Task: estimate the AM05 result for chromium niobate (100) in I-4m2, #119 (7.7 Å thick film).
Answer: E_vac − E_CBM 4.57 eV

Task: estimate the PBE+D3(BJ) result for CdZnO2 (11-20) in R3m, #160 (3.4 Å thick film).
Answer: E_vac − E_CBM 3.87 eV

Q: What does optB88-vdW give for a two-dimensional structure of WMoSe4 in Pmmn, #59 (1-layer-thick film)?
A: The E_vac − E_CBM is 3.83 eV.

Q: What does optB86b-vdW give for a sheet of alpha-SnO in P4/nmm (2 layers)?
A: The E_vac − E_CBM is 3.63 eV.
Measurements on SnO (P4/nmm) find an electron affinity of 3.8 eV (printed film about 4 nm thick, UPS).

Task: estimate the PBE0@PBE result for MgGeO2 (001) in Pnma, #62 (10.1 Å thick film).
Answer: E_vac − E_CBM 3.01 eV

Task: estimate the r2SCAN meta-GGA result for HgMg4Te5 (100) in I-4, #82 (15.3 Å thick film).
Answer: E_vac − E_CBM 4.84 eV

Q: What does rSCAN give for the (010) surface of SnSi3 in Fmm2 (14.5 Å film, hydrogen-capped)?
A: The E_vac − E_CBM is 3.85 eV.

Task: estimate the MS2 result for Li4PH (001) in I41/a, #88 (9.0 Å thick film).
Answer: E_vac − E_CBM 1.69 eV

Task: estimate the DFT (PBE) result for chalcopyrite copper gallium diselenide (110) in I-42d, #122 (8.0 Å thick film).
Answer: E_vac − E_CBM 4.15 eV
As measured, CuGaSe2 (I-42d) has an electron affinity of 4 eV.

Q: What does r²SCAN+D3(BJ) give for the (001) surface of Na2Be2O3 in P21/c (4.9 Å film)?
A: The E_vac − E_CBM is 1.32 eV.

Q: What does DFT (PBE) give for Cd2SeTe (11-20) in P3m1, #156 (4.5 Å thick film)?
A: The E_vac − E_CBM is 3.58 eV.

Q: What does DFT-LDA give for Pb2SSe (100) in Pmn21, #31 (6.4 Å thick film)?
A: The E_vac − E_CBM is 4.23 eV.

Task: estimate the HSE06@PBE result for the neutral N vacancy (V(N)) in a sheet of aluminum nitride (supercell size: 32 atoms).
Answer: E_vac − E_CBM 2.42 eV

Q: What does DFT (PBEsol) give for ZrSi3O8 (100) in Cmmm, #65 (9.1 Å thick film)?
A: The E_vac − E_CBM is 4.87 eV.

Task: estimate the rVV10 result for a two-dimensional structure of WSeTe in P63mc, #186 (1-layer-thick film) (remark: doubtful).
Answer: E_vac − E_CBM 3.41 eV

Q: What does PBE0@PBE give for the neutral Se vacancy (V(Se)) (site 2 of 3) in a sheet of arsenic triselenide (supercell size: 30 atoms) (remark: doubtful)?
A: The E_vac − E_CBM is 4.25 eV.

Q: What does DFT (PBE) give for HfVO4 (010) in Pc, #7 (4.9 Å thick film)?
A: The E_vac − E_CBM is 4.97 eV.

Task: estimate the r²SCAN+rVV10 result for a two-dimensional structure of alpha-germanium selenide in Pnma, #62 (4 monolayers).
Answer: E_vac − E_CBM 3.72 eV
As measured, GeSe (Pnma) has an electron affinity of 4.27 eV (ionisation energy less the band gap).

Task: estimate the HSE06@PBE result for monoclinic zirconia (001) (5.2 Å thick film).
Answer: E_vac − E_CBM 2.44 eV
Experiment gives ZrO2 (phase not stated) an electron affinity of 2.07 eV.

Task: estimate the DFT (PBEsol) result for the (11-20) surface of wurtzite SnC in P63mc (3.5 Å film, hydrogen-capped).
Answer: E_vac − E_CBM 1.80 eV

Task: estimate the DFT (PBE) result for In2GaAlP4 (11-20) in P3m1, #156 (8.1 Å thick film).
Answer: E_vac − E_CBM 3.76 eV

Q: What does DFT (PBE) give for rock-salt barium sulfide (110) (11.4 Å thick film)?
A: The E_vac − E_CBM is 2.05 eV.
As measured, BaS (cubic, Fm-3m) has an electron affinity of 0.84 eV (800 K).

Q: What does HSE06+D3(BJ)-ATM give for a two-dimensional structure of W3Te2Se4?
A: The E_vac − E_CBM is 3.27 eV.

Task: estimate the DFT (PBEsol) result for the (0001) surface of 4H-Ge in P63/mmc (20.0 Å film, hydrogen-capped).
Answer: E_vac − E_CBM 4.08 eV